{"compound": "(0 0 1) Na2IrO4 surface", "space_group": "C2/m", "system": "10.4 Å thick", "method": "DFT-r2SCAN", "net spin moment [μB/atom]": 0.14}
{"compound": "(1 0 0) MgZn2S3 surface", "space_group": "I-4m2", "system": "7.7 Å thick", "method": "HSE06@PBE", "calculated Eg [eV]": 3.86}
{"compound": "(0 0 1) TlMnCl3 surface", "space_group": "Pnma", "system": "14.4 Å thick", "method": "r2SCAN+rVV10", "valence band maximum below the vacuum level [eV]": 5.96}
{"compound": "SrRuO3", "space_group": "I4/mcm", "method": "DFT-HSE06", "N(E) within ~0.4 eV of EF [states/eV per atom]": 0.183, "spin polarization P close to the Fermi level [%]": -98.84, "highest spin magnetic moment among all atomic sites [μB]": 1.258, "observed": "SrRuO3 (Pnma): ordered moment 1.4 μB (for Ru, neutron powder diffraction)"}
{"compound": "Ta6Nb2CN3", "space_group": "P2/m", "system": "neutral Ta-site vacancy (site 2 of 3), relative to the pure elements, supercell of 24 atoms", "method": "PET-OMat-S (machine-learned potential)", "energy of formation [eV]": 2.08}
{"compound": "PbCd5S2Se4", "space_group": "Cm", "method": "DD-r2SCANH", "calculated largest spacing between adjacent energy levels near the Fermi level [eV]": 1.862, "calculated E_gap (HOMO-LUMO) [eV]": 1.862}
{"compound": "ordered Cs2S0.5Se0.5", "space_group": "R-3m", "method": "TASK", "calculated largest spacing between adjacent energy levels near the Fermi level [eV]": 4.370, "calculated E_gap (HOMO-LUMO) [eV]": 4.370}
{"compound": "(10-10) HfIrIn surface", "space_group": "P-62m", "system": "8.8 Å thick", "method": "vdW-DF3-opt1", "remark": "doubtful: it includes the strain energy of another functional's geometry", "γ_surf [J/m^2]": 1.95}
{"compound": "(1 0 0) Rh3In surface", "space_group": "I4/mmm", "system": "7.9 Å thick", "method": "DFT-PBEsol", "N(E) within ~0.2 eV of EF [states/eV per atom]": 1.240}
{"compound": "(0 1 0) Ba2SiO2S2 surface", "space_group": "P2_1/m", "system": "15.1 Å thick", "method": "DFT-HSE06", "calculated Eg [eV]": 4.41}
{"compound": "(1 1 0) Fr2NiCl6 surface", "space_group": "Fm-3m", "system": "3.6 Å thick", "method": "DFT-PBEsol", "electron affinity (EA) [eV]": 5.41}
{"compound": "TiPd2Zn3", "space_group": "P4mm", "system": "(110) surface, 9.0 Å film", "method": "DFT-PBEsol", "γ_surf [J/m^2]": 1.33}
{"compound": "GeTiTe3", "space_group": "R-3", "method": "rMS-RPBEl", "remark": "doubtful: it includes the strain energy of another functional's geometry", "formation energy per atom [eV per atom]": -0.39}
{"compound": "Au2Al", "space_group": "I41/amd", "system": "neutral H interstitial, 30-atom cell", "method": "DFT-PBEsol", "N(E) within ~0.4 eV of EF [states/eV per atom]": 0.289}
{"compound": "LaTeO4F", "space_group": "C2/m", "method": "DFT-HSE06", "calculated largest spacing between adjacent energy levels near the Fermi level [eV]": 5.142, "calculated E_gap (HOMO-LUMO) [eV]": 5.142}
{"compound": "ZnO", "space_group": "Pnma", "system": "(001) surface, 7.8 Å film", "method": "r2SCAN+D3(BJ)", "valence band maximum below the vacuum level [eV]": 5.43, "observed": "ZnO (P63mc): ionisation energy 7.82 eV (photoemission threshold)"}